TM run on Ni9AuBi2 (#123) finished: DOS within ~0.4 eV of EF = 1.035 states/eV per atom, degree of spin polarisation around EF = -24.73 %, maximum site-projected spin moment = 0.551 μB
PBEsol run on HfCo2Sn (P42/mmc), spins ferromagnetic finished: DOS within ~0.4 eV of EF = 0.781 states/eV per atom, degree of spin polarisation around EF = -15.01 %, maximum site-projected spin moment = 0.635 μB
r²SCAN+SOC run on Cu9In2Ge (#123), biaxially strained by -1% in the (110) plane finished: DOS within ~0.4 eV of EF = 0.292 states/eV per atom, strain energy = 1.952 meV atom⁻¹, average in-plane stress (σxx + σyy)/2 (tensile > 0) = -2.304 GPa
PBEsol run on VAu4 (#87), 120° spin-spiral state finished: DOS within ~0.4 eV of EF = 0.751 states/eV per atom, maximum site-projected spin moment = 1.949 μB, relative energy (FM start = 0) = -41.87 meV per V atom; vs observed: VAu4 (I4/m): ordered moment 1 μB (for V, pulsed-field magnetization)